Computed values

| Formula | Symmetry | Case | lab value | Functional | Remark | Result |
|---|---|---|---|---|---|---|
| InScN2 | P4/mmm | - | - | WC | doubtful | reciprocal of the direction-averaged inverse hole effective mass 0.521 mₑ |
| TiSF2 | P4/mmm | in the HfSF2 lattice | - | AM05 | - | calculated direct band gap 0.226 eV |
| La2F3Br3 | P-6 | - | - | PET-MAD-S 1.6 (machine-learned potential) | - | Hill shear modulus 18.06 GPa; E_Hill 49.05 GPa; elastic tensor component C11 82.75 GPa; elastic tensor component C12 39.48 GPa; elastic tensor component C13 41.96 GPa; elastic tensor component C33 112.6 GPa |
| PtPdNi2 | C2/m | - | - | GGA-PBEsol | - | volume 12.8 Å3/atom |
| Ni3Sn | Fm-3m | - | volume 13.37 Å³/atom (diffraction) | revPBE | - | volume 13.3 Å3/atom |
| Co2PtNi | R3m | - | - | MACE-MPA-0 (machine-learned potential) | without LO-TO splitting | highest optical phonon frequency at Γ 246 1/cm |
| ScInO3 | R32 | - | - | GGA-PBE | - | volumetric mass density 5.477 g/cm³; mean nearest-neighbour (NN) spacing 2.115 Å; unit-cell parameter a 5.459 Å; lattice parameter c 14.65 Å; average nearest-neighbor distance at the 6-coordinate Sc site 2.148 Å |
| Fe2SSe | P4/nmm | (001) biaxial strain, ε = +3% | - | PW91 | doubtful | calculated band gap 0.00 eV |
| PdPtSe2S2 | - | atomically thin sheet, ε_xx = +1.5%, other strain components zero, x ∥ shortest lattice vector | - | HSE06@PBE | doubtful | ionization potential 6.39 eV |
| Pb4MnMo | P6_222 | - | - | GGA-PBE | - | volume 23.5 Å3/atom |
| InSc3N4 | P2_1/m | +0.75% uniaxial strain parallel to [100] | - | r²SCAN | - | electron band mass 0.46 mₑ |
| HgCd2STe2 | Imm2 | +1.6% uniaxial strain parallel to [001] | - | GGA-PBEsol | - | volume 31.1 Å3/atom |
| Al2InN3 | P3m1 | +3% uniaxial strain parallel to [11-20] | - | GLLB-SC | - | calculated direct band gap 2.138 eV |
| HfSi2GeO8 | Cm | - | - | AM05 | - | ΔH_f -2.44 eV atom⁻¹ |
| Co2RuV3Si3 | Imm2 | +2.4% (001) biaxial strain, out-of-plane dimension fixed | - | GGA-PBEsol | - | density of states within about 0.2 eV of the Fermi energy 0.554 states/eV per atom; elastic strain energy 19.82 meV atom⁻¹; mean biaxial stress (tension positive) 9.174 GPa |
| BaSe3 | P-42_1m | +2.25% (001) biaxial strain, out-of-plane dimension fixed | - | r²SCAN | - | mean nearest-neighbour (NN) spacing 2.648 Å; shortest Ba–neighbor distance in the first coordination shell 3.428 Å; largest Ba–ligand distance in the first coordination shell 4.280 Å |